First-principles data

Within PET-MAD-S 1.6 (machine-learned potential), SrZn2MgGa (I4mm) (remark: doubtful: the cell is unstable against strain in DFT) is found to have a C11 of 86.65 GPa, a C12 of 8.63 GPa, a C13 of 35.37 GPa, a C33 of 62.12 GPa and a C44 of -37.54 GPa.
Within PET-MAD-S 1.6 (machine-learned potential), BaSrZn2SiGa (P3m1, #156) (remark: without LO-TO splitting) is found to have an ω_max(Γ) of 257 cm-1.
Cd2In3AlO8 (R-3m, #166) was studied in GGA-PBEsol, where its lowest zone-centre optic mode frequency (negative when imaginary) equals 86.41 cm-1.
Be2CdZn2S5 (R3m, #160) (pressure: 16 GPa) was studied in mBEEF, where its cell volume per atom equals 15.9 Å³ per atom.
Cd2Pb2SSe2Te (Amm2, #38) was studied in PBEsol+D3 (remark: doubtful: it includes the strain energy of another functional's geometry), where its enthalpy of formation equals -0.34 eV/atom.
Heusler HfCo2Sn was studied in MS2, where its net magnetic moment μ equals 0.50 μB per atom. Experiment gives it a saturation moment per atom of 0.3925 μB.
NiCuGa2 (I-4m2, #119) was studied in PET-OMat-S (machine-learned potential), where its C44 equals 44.38 GPa, its Hill-averaged Poisson ratio equals 0.366, its longitudinal sound velocity vl (polycrystalline) equals 4.524 km/s, its polycrystalline transverse sound velocity equals 2.078 km/s and its θD from the mean sound velocity equals 296.0 K.
Within DFT-LDA, Al5P2As3 (I-4m2) (-1% biaxial strain in the (110) plane) is found to have a strain-induced change in total energy of 1.665 meV atom⁻¹ and an average in-plane normal stress (+ tensile, − compressive) of -1.262 GPa.
Pd5Ni (P4/mmm, #123) was studied in GGA-PBEsol, where its cell volume per atom equals 13.9 Å³ per atom.
Within r²SCAN, L10 MnPd (P4/mmm) (+3% uniaxial strain along [001], other dimensions held) is found to have a N(E) within ~0.4 eV of EF of 0.334 states/eV per atom, a largest normal-mode wavenumber at the simulation cell's Brillouin-zone center of 198.3 cm-1, a largest single-site spin moment (m_max) of 4.290 Bohr magnetons, a strain-induced change in total energy of 7.418 meV atom⁻¹ and a longitudinal stress in uniaxial tension (+) or compression (−) of 5.103 GPa. Measurements on unstrained MnPd (CuAuI type, P4/mmm) find an ordered moment of 4.4 μB (for Mn, 298 K, neutron diffraction).
Within r²SCAN, MnPtCl6 (R-3, #148) is found to have a net magnetic moment μ of 0.00 μB per atom.
BeCd3Se4 (I-42m) was studied in HSE, where its electron band mass equals 0.14 m_e.
Within r²SCAN, ordered ZrSi0.25Ge1.75 (Cm, #8) is found to have a calculated density of 6.906 g/cm^3, a mean NN distance of 2.667 Å, a lattice constant a of 7.591 Å, a b of 7.507 Å, a unit-cell edge length c of 7.839 Å and an angle between the a and c axes of the conventional cell of 104.0 degrees.
MgNb2Ti (P4/mmm, #123) (with the lattice vectors of MgZr2Ti) was studied in GGA-PBEsol, where its N(E) within ~0.2 eV of EF equals 1.473 states/eV per atom and its ⟨vF⟩ equals 2.071 10⁵ m/s.
Within r²SCAN+rVV10, beta-KrF2 (P42/mnm) (remark: without LO-TO splitting) is found to have an ω_max(Γ) of 523 cm-1.
Within r²SCAN, TaSb2 (P4/nmm, #129) (with the lattice vectors of HfSb2) is found to have a N(E) within ~0.2 eV of EF of 0.538 states/eV per atom, a ħω_p (directional average) of 3.866 eV, an intraband plasma frequency ωp (E ∥ ab) of 4.346 eV, a Drude plasma frequency for light polarized along c of 2.657 eV, a direction-averaged resistivity scaling figure of merit (ρ0λ) of 18.24 10⁻¹⁶ Ω m² and a (ρλ)_ab of 14.84 10⁻¹⁶ Ω m².
Within GGA-PBEsol, SrGeNb2O8 (C2/m) (remark: without LO-TO splitting) is found to have an ω_max(Γ) of 900 cm-1.
CsAgF6 (R-3m, #166) (pressure: 1.5 GPa) was studied in GGA-PBEsol, where its εs equals 4.7.
Within r²SCAN, NbPtSi (P6_3mc, #186) is found to have a ρ0 × λ (∥ c) of 18.16 10⁻¹⁶ Ω m².
Within TASK, Hf2TiS5Se (Cm, #8) (+3% strain applied along the [100] axis) is found to have a calculated band-gap energy of 1.01 eV.
Within PET-OMat-S (machine-learned potential), PbSi4GeC4 (Cm, #8) (remark: without LO-TO splitting) is found to have an ω_max(Γ) of 860 cm-1.
Within AM05, MnCuPtAu (Pmmm) is found to have a net magnetic moment μ of 0.00 μB per atom.
Within r²SCAN-L, HfCu3Se4 (P-43m, #215) is found to have an enthalpy of formation of -0.60 eV/atom.
Within GGA-PBEsol, KN3 (R-3m, #166) is found to have a C13 of 16.78 GPa, a C33 of 52.18 GPa, a C44 of 2.37 GPa, a Hill-averaged Poisson ratio of 0.390, a longitudinal sound velocity vl (polycrystalline) of 3.805 km/s and a polycrystalline transverse sound velocity of 1.615 km/s.
Within GGA-PBEsol, ScZn3GaSe6 (R3m, #160) is found to have a cell volume per atom of 23.1 Å³ per atom.
Within r²SCAN, Mg2Hg2S3Se (R3m) (-1% biaxial strain in the (11-20) plane) is found to have a cell volume per atom of 24.9 Å³ per atom.
GaAl2B2N5 (R3m, #160) (biaxially strained by -0.75% in the (0001) plane) was studied in GGA-PBEsol, where its calculated min. direct gap equals 3.608 eV.
Within HSE, Ti5Sn (Cmmm, #65) is found to have a N(E) within ~0.2 eV of EF of 0.660 states/eV per atom.
Within r²SCAN, cooperite (PtS) (remark: without LO-TO splitting) is found to have an ω_max(Γ) of 473 cm-1.
Ga2AlAsBi2 (P3m1, #156) was studied in TM, where its enthalpy of formation equals 0.06 eV/atom.
CaBi2HfO6 (R3, #146) (biaxially strained by -1.2% in the (0001) plane) was studied in G0W0+BSE, where its binding energy Eb of the lowest-energy direct exciton equals 0.396 eV, its spectral position of the lowest-energy bright exciton equals 4.174 eV and its 589 nm refractive index with excitonic contributions included equals 2.434.
BaCa2MgO (P4/mmm) was studied in OFR2, where its enthalpy of formation equals -1.10 eV/atom.